| Crystal | Space group | System | Functional | Result | lab value |
|---|---|---|---|---|---|
| MgRb2SiSe4 | Fddd, no. 70 | - | r²SCAN+rVV10 | formation energy per atom -1.2 eV/atom | - |
| ScAg4 | I4/m | - | r²SCAN | ħω_p (r²SCAN) 4.42 eV; line resistivity at 8 nm linewidth and 300 K (square cross-section, r2SCAN) 23.9 uOhm cm; Ziman resistivity ρ_e-ph at T = 77 K (r²SCAN) 1.67 uOhm cm; r2SCAN relative temperature coefficient of the electron-phonon resistivity, d(ln ρ)/dT, at 300 K 0.36 % per K; τ_Drude (300 K, r2SCAN) 25.5 fs; ρ_max/ρ_min over crystal directions 1.05 | - |
| CuCl | I41/amd, no. 141 | - | HSE06 | computed direct band gap 3.00 eV | CuCl (F-43m): band gap 3.39 eV (2 K) |
| PbI2 | Fd-3m | - | HSE06 | computed direct band gap 3.41 eV | PbI2 (P-3m1): band gap 2.55 eV |
| RaBaZnN2 | C2/m | - | r²SCAN+rVV10 | volume 20 Å³ per atom | - |
| LiTiO4B | Pnma, no. 62 | - | r²SCAN | calculated density 3.23 g/cm^3; atomisation energy per atom 6.24 eV/atom | - |
| PtLaSb | P63mc, no. 186 | - | r²SCAN | ω_log (r2SCAN) 7.6 meV; λ⟨ω²⟩ 23 meV² | - |
| Fe2IrPt | I4/mmm | - | r²SCAN | transport spin polarization (negative if minority spins dominate) 0.0 %; smallest unscreened plasma frequency for any polarisation direction 3.70 eV; ħω_p (largest principal component) 6.28 eV; ρ_0λ 11.1 10⁻¹⁶ Ω m²; best-axis ρλ product 6.4 10⁻¹⁶ Ω m²; resistivity times electron mean free path along the axis where the product is largest 17.7 10⁻¹⁶ Ω m² | - |
| KI | Pm-3m | - | vdW-DF3-opt2 | formation energy per atom -1.5 eV/atom | KI (NaCl type, Fm-3m): formation enthalpy -327.6 kJ/mol (298 K) |
| RbBrO3 | R3m | - | HSE06 | computed band gap 5.4 eV | - |
| Cu3CsO2 | P-3m1, no. 164 | temperature: 300, bands: hse06, carriers: holes, doping: 19 | perturbation theory (r²SCAN) | clamped-ion permittivity ε_∞ used for AMSET transport calculations 4.5 | - |
| ThB2 | P6/mmm, no. 191 | - | r²SCAN | r2SCAN electron-phonon resistivity at 300 K in the lowest-resistivity direction 12.66 uOhm cm; r2SCAN electrical resistivity anisotropy ratio (max/min) 1.16; Ziman resistivity ρ_e-ph at T = 77 K (r²SCAN) 1.42 uOhm cm; r2SCAN relative temperature coefficient of the electron-phonon resistivity, d(ln ρ)/dT, at 300 K 0.461 % per K; τ_Drude (300 K, r2SCAN) 17.4 fs; ħω_p (r²SCAN) 4.49 eV | - |
| ZrNiAl-type SnPdLa | - | - | r²SCAN | line resistivity at 8 nm linewidth and 300 K (square cross-section, r2SCAN) 41.5 uOhm cm | - |
| TiBa2PoO6 | R-3, no. 148 | - | r²SCAN | electron effective mass for density of states calculations 4.13 m0; minimum directional electron effective mass 1.87 m0; electron effective mass in the heaviest direction 1.90 m0; CB to CB+1 separation ΔE at the CBM k-point 0.10 eV; m*_DOS,h 1.03 m0; m_h* along the lightest direction 0.43 m0 | - |
| Zr3InH | Pm-3m | - | r²SCAN | volume 18 Å³ per atom | - |
| PbPoF6 | Fm-3m | - | r²SCAN+rVV10 | computed band gap 3.6 eV | - |
| InLu2C | P63/mmc, no. 194 | - | PBEsol | formation energy per atom -0.5 eV/atom | - |
| CuTe | F-43m | - | anisotropic Eliashberg theory in PBEsol | superconducting critical temperature T_c (anisotropic Migdal–Eliashberg) 1.1 K | - |
| Lu2ScOsC4 | Immm | - | BEEF-vdW | calculated density 10.40 g/cm^3; DOS at the Fermi level 0.35 per eV per atom | - |
| PdLaGe | I41md, no. 109 | - | isotropic Eliashberg theory in PBEsol | superconducting T_c within the isotropic approximation to Eliashberg theory 3.0 K | - |
| PtI2 | P21/c, no. 14 | - | r²SCAN+D4 | calculated density 7.67 g/cm^3; ΔE vs. competing phases 46 meV/atom | - |
| PdRb2Se2 | Immm, no. 71 | - | an optimally tuned hybrid with spin-orbit coupling | computed band gap 2.3 eV | - |
| ScLiTe2 | P-3m1, no. 164 | - | r²SCAN+rVV10 | static dielectric constant ε_0 20 | - |
| HfRh2Zn | Fm-3m | - | r²SCAN | formation energy per atom -0.9 eV/atom | - |